First-principles data

Fe2VSc(110) surface (P4/mmm), 6.2 Å thick film; r²SCAN (remark: doubtful); average nearest-neighbor distance 2.523 Å; slab thickness between the outermost nuclei 5.072 Å; shortest nearest-neighbor distance 2.454 Å
Si2C(110) surface (I41/amd), 6.9 Å thick film; BLYP (remark: doubtful: it includes the strain energy of another functional's geometry); surface energy per unit area 1.7 J/m2
Al12V (Im-3); GGA-PBEsol; average DOS within approximately ±0.4 eV of the Fermi level 0.542 states/eV per atom
Ti2NAs (R3m); HSE (remark: doubtful: it includes the strain energy of another functional's geometry); formation energy -1.4 eV per atom
TcSrO3 (Imma), neutral vacancy on the oxygen sublattice (V_O) (4-fold site), 30 atoms per supercell; r²SCAN; average DOS within approximately ±0.4 eV of the Fermi level 0.535 states/eV per atom
Al6Cu2Ni3Co (Amm2), silicon-for-aluminum substitution (Si_Al) (next to 6 Al, 2 Cu and 6 Ni), site fraction 1/12; LDA; average DOS within approximately ±0.4 eV of the Fermi level 0.375 states/eV per atom
CoPt2Cu (R3m), (11-20) surface, 8.0 Å film; GGA-PBEsol; average DOS within approximately ±0.2 eV of the Fermi level 1.074 states/eV per atom; largest on-site spin moment 2.021 Bohr magnetons
RbLiZnO2 (C2/m), (100) surface, 14.3 Å film; r2SCAN+D4; electron affinity χ 0.8 eV
AlWNb2C2 (P63mc), iron-for-aluminum substitution (Fe_Al), site fraction 1/8; r²SCAN; average DOS within approximately ±0.4 eV of the Fermi level 0.350 states/eV per atom; spin polarisation of the electronic states near the Fermi level -6.16 %; net spin magnetic moment per cell 2.925 Bohr magnetons; largest on-site spin moment 3.069 Bohr magnetons
ordered Ti6ZnAl0.5Ga0.5 (Fm-3); r²SCAN; formation energy -0.2 eV per atom
CsO2Cl(100) surface (Cmcm), 9.7 Å thick film; PET-OMat-S (machine-learned potential); surface energy per unit area 0.2 J/m2
Pb5S2SeTe2 (C2), Br substituting for S (site 1 of 2), 1 in 6; r²SCAN; a 7.711 Å; lattice parameter b 22.02 Å; lattice parameter c 4.456 Å; average bond length at the dopant site (6 nearest neighbors) 3.298 Å; ΔV_atom/V_atom 1.786 %
GaTl2LiF6 (P-3m1); HSE; calculated largest gap near EF 6.063 eV; calculated highest occupied to lowest unoccupied eigenvalue gap 6.063 eV
Ag2HgGeS4 (I-42m), P substituting for S, 1 in 16; r²SCAN; ΔE_sub 1.3 eV
CaScCuSe3 (P21/m), (010) surface, 7.7 Å film; HSE; ionization potential (IP) 5.7 eV
Cd5SSe4 (I-4), (100) surface, 14.3 Å film; r²SCAN; ionization potential (IP) 5.8 eV
Fe2BaSi2(101) surface (I4/mmm), 15.2 Å thick film; SOGGA; net magnetization 0.5 Bohr magnetons per atom
FeBa3Sb2O6(10-10) surface (P-3m1), 10.0 Å thick film; HSE (remark: not the ground state; doubtful: it includes the strain energy of another functional's geometry); surface energy per unit area 0.4 J/m2
WTaTi(11-20) surface (P3m1), 11.3 Å thick film; LDA (remark: doubtful: it includes the strain energy of another functional's geometry); surface energy per unit area 2.7 J/m2
PdYAs(100) surface (Pnma), 6.9 Å thick film; TASK; electron work function 0.9 eV
Ga2Ru2Sc(100) surface (P4/mbm), 14.1 Å thick film; GGA-PBEsol; surface energy per unit area 2.2 J/m2
Ga7Te10 (R32); TM (remark: doubtful: it includes the strain energy of another functional's geometry); formation energy -0.3 eV per atom; vs measured: formation enthalpy -958 kJ/mol (relying on a tabulated enthalpy of Ga₂Te₃, at 298 K, by the electromotive force method)
AgZr2S4 (I41/amd), tantalum-for-zirconium substitution (Ta_Zr), site fraction 1/8; r²SCAN; ΔE_sub 2.2 eV
Pt3SrSi2 (P6/mmm); AM05; bulk elastic modulus 153 GPa
IrNi (I41/amd); HSE; average DOS within approximately ±0.2 eV of the Fermi level 0.693 states/eV per atom; mean Fermi velocity ⟨vF⟩ 4.882 10⁵ m/s
α-As2Te3 (C2/m), Be substituting for As (6-fold site), 1 in 12; r2SCAN+rVV10; a 14.75 Å; lattice parameter b 3.940 Å; lattice parameter c 10.04 Å; average bond length at the dopant site (6 nearest neighbors) 2.794 Å; ΔV_atom/V_atom -0.844 %
InPt2Ca2(010) surface (C2/c), 5.6 Å thick film; HISS; electron work function 3.4 eV
AuNiY (P21/c); GGA-PBEsol; atomic volume 18 Å³/atom
PbNaCsF6 (P312); HSE; a 5.986 Å; lattice parameter c 6.345 Å
Ti4Mg2CN(11-20) surface (P-3m1), 7.6 Å thick film; r²SCAN; electron work function 3.4 eV
ZnCuNiY (R3m), neutral yttrium on the copper site (Y_Cu), 32 atoms per supercell; HISS; average DOS within approximately ±0.4 eV of the Fermi level 0.475 states/eV per atom
CdMn2Br6 (P-31m), sheet, 2 layers; BEEF-vdW; CBM effective mass 1.75 m₀